{"compound": "MnCoFe2", "space_group": "P4/mmm", "system": "+1.5% uniaxial strain along [001], other dimensions held", "method": "rSCAN", "magnetic moment per atom [μ_B/atom]": 1.97}
{"compound": "PdCo2PtSn2", "space_group": "No. 156", "method": "r2SCAN meta-GGA", "isotropic aggregate VS [km/s]": 1.446, "Debye temperature from elastic wave velocities [K]": 194.4}
{"compound": "Ba4PbO5", "space_group": "No. 87", "method": "MACE-MPA-0 (machine-learned potential)", "bulk modulus B0 [GPa]": 69}
{"compound": "PbHfO3", "space_group": "P4mm", "method": "r2SCAN meta-GGA", "formation enthalpy [eV atom⁻¹]": -2.85}
{"compound": "Ba3SrMn2O6", "space_group": "C2", "system": "on the lattice of Ba3SrCu2O6", "method": "DFT-LDA", "electronic DOS in a window of about ±0.4 eV centered on the Fermi energy [states/eV per atom]": 0.184, "spin polarization near the Fermi level [%]": -32.90, "maximum site-projected spin moment [μ_B]": 3.228}
{"compound": "FeS", "space_group": "P63/mmc", "expt.": "FeS (P-62c): volume = 15.10 Å³/atom (diffraction)", "method": "PET-OMat-S (machine-learned potential)", "atomic volume [Å³/atom]": 12.2}
{"compound": "HfZrTiRuN4", "space_group": "P2/m", "system": "+4.5% biaxial strain in the (001) plane", "method": "DFT (PBEsol)", "atomic volume [Å³/atom]": 10.9}
{"compound": "Sc3P2Bi", "space_group": "No. 194", "method": "PET-OMat-S (machine-learned potential)", "minimum optical phonon frequency ω_min at the Γ point (imaginary modes negative) [cm⁻¹]": 44.34}